| Formula | Symmetry | System | Functional | Volume per atom [Å3/atom] | measured |
|---|---|---|---|---|---|
| trigonal Cu3Pt2Ni | P3m1, trigonal | - | r2SCAN | 13.0 | - |
| hexagonal Ca3Au2AgTl3 | P-62m, hexagonal | - | PBEsol | 23.8 | - |
| Ba2ZnO2Cl2 | C2/m | - | r2SCAN | 23.2 | - |
| Cd4S3Se | Pc | - | Stillinger-Weber (force field) | 25.5 | - |
| rhombohedral In7NAs6 | R3m, rhombohedral | -0.8% biaxial strain in the (0001) plane | r2SCAN | 26.3 | - |
| tetragonal LaPt3B | P4mm, tetragonal | - | r2SCAN | 16.8 | - |
| CsAuS2O8 | P-1 | - | HSE06 | 16.8 | CsAuS2O8 (P21/c): volume 16.11 Å³/atom (diffraction) |
| triclinic C4H10O | P1, triclinic | - | vdW-DF3-opt1 | 7.1 | volume 7.99 Å³/atom (110 K, diffraction) |